First-principles data

DFT (PBEsol) run on cubic perovskite SrFeO3, B-for-O substitution, site fraction 1/24 (remark: doubtful) finished: substitutional energy = 0.48 eV
r2SCAN+SOC run on Ba2Au5As3 (space group P-4m2), neutral Kr interstitial, 30-atom cell finished: mean density of states in a window of roughly ±0.4 eV centred on EF = 0.280 states/eV per atom
DFT (PBEsol) run on W2Ru6SiGe3 (space group I4mm) finished: volume per atom = 13.6 A^3/atom
DFT (PBEsol) run on Ti2GaN MAX phase, C-for-N substitution, doped with 25% carbon finished: mean density of states in a window of roughly ±0.4 eV centred on EF = 0.418 states/eV per atom
r2SCAN+D3(BJ)-ATM run on Ba3Y4O9 (space group R3) finished: theoretical maximum bandgap in the neighbourhood of the Fermi energy = 3.879 eV, theoretical energy gap between occupied and unoccupied states = 3.879 eV [experimental value: band gap 5.59 eV (powder, diffuse reflectance)]
PET-MAD-S 1.6 (machine-learned potential) run on Ti2W2AlC3 (space group P63mc, hexagonal) finished: bulk modulus K = 199 GPa
DFT (r2SCAN) run on Ca2CuGa3Al4 (space group C222, orthorhombic), In-for-Ga substitution (5-fold site), site fraction 1/9 finished: lattice constant a = 5.942 Å, lattice parameter b = 5.948 Å, cell length c = 11.08 Å, average distance from the dopant site to its 5 nearest neighbors = 2.739 Å, per-atom volume change ΔV/V0 = 1.889 %
DFT (PBEsol) run on Sn4Hg2Se2STe3 (space group Pm, monoclinic) finished: directionally averaged hole effective mass (harmonic mean) = 0.814 m₀, median optical transition energy E_med = 1.811 eV, E_mix (ref. Sn4Hg2S3Te3 and Sn4Hg2Se3Te3, both Pm) = -2.431 meV/atom